DFT results

triclinic Mg₂V₂O₇ (space group P1̄, No. 2), biaxially strained by +1.5% in the (001) plane
functional: DFT-r2SCAN
atomic volume: 12.3 A^3/atom
experiment: unstrained Mg2V2O7 (P-1): volume 12.13 Å³/atom (diffraction)

tetragonal Sr₂Au₃ZnGa₄ (space group P4̄m2, No. 115)
functional: DFT-r2SCAN
atomic volume: 21.1 A^3/atom

monoclinic Nb₃PdO₈ (space group Cm, No. 8)
functional: r2SCAN+rVV10
formation energy from the elements: -2.38 eV atom⁻¹

tetragonal Mg₂Pb₂SnSe₅ (space group I4/mmm, No. 139), under an applied pressure of 2 GPa
functional: MGGAC
calculated Eg^dir: 0.466 eV

Co2PtMn (space group Pmmm)
functional: DFT (LDA)
remark: not the ground state; doubtful: the cells may be in different spin or electronic states, so their differences needn't come from the stated change
maximum local spin moment: 0.653 μ_B
magneto-crystalline anisotropy energy per atom (positive values indicate an easy axis): -0.171 meV atom⁻¹
magnetocrystalline anisotropy energy density (positive for an easy axis): -2.466 MJ/m³
orbital moment of the most magnetic element: 0.013 μ_B

CdHgS2 (space group Pna21), +1.5% biaxial strain in the (001) plane, other dimensions held
functional: DD-r2SCANH+SOC
calculated electronic band gap: 1.46 eV

orthorhombic Ti₃TaC₃ (space group Cmcm, No. 63), biaxially strained by -0.8% in the (010) plane
functional: HSEsol+SOC
D(E) averaged from about 0.4 eV below to about 0.4 eV above EF: 0.280 states/eV per atom

rhombohedral Sc₂SeTe₂ (space group R3m, No. 160), +2.4% biaxial strain parallel to (0001), zero out-of-plane strain
functional: rev-vdW-DF2
effective mass of electrons: 0.60 m₀

trigonal TeS₂ (space group P3̄m1, No. 164)
functional: PET-OMat-S (machine-learned potential)
remark: doubtful: it includes the strain energy of another functional's geometry
formation energy from the elements: 0.10 eV atom⁻¹

hexagonal Mg₆MnAs₂ (space group P6̄2m, No. 189), uniaxial [0001] strain of -1.5%
functional: DFT-PBEsol
mean lateral strain ε_lat: 0.453 %

TiNi4Au (space group F-43m)
functional: EAM (force field)
longitudinal sound speed in the polycrystalline material: 4.742 km s⁻¹
transverse elastic wave velocity in the polycrystal: 2.417 km s⁻¹
θD from the mean sound velocity: 342.8 K

trigonal BaCo₂F₆ (space group P3̄1m, No. 162)
functional: PBEsol+SOC
maximum local spin moment: 2.674 μ_B
largest orbital moment magnitude on any atom: 0.159 μ_B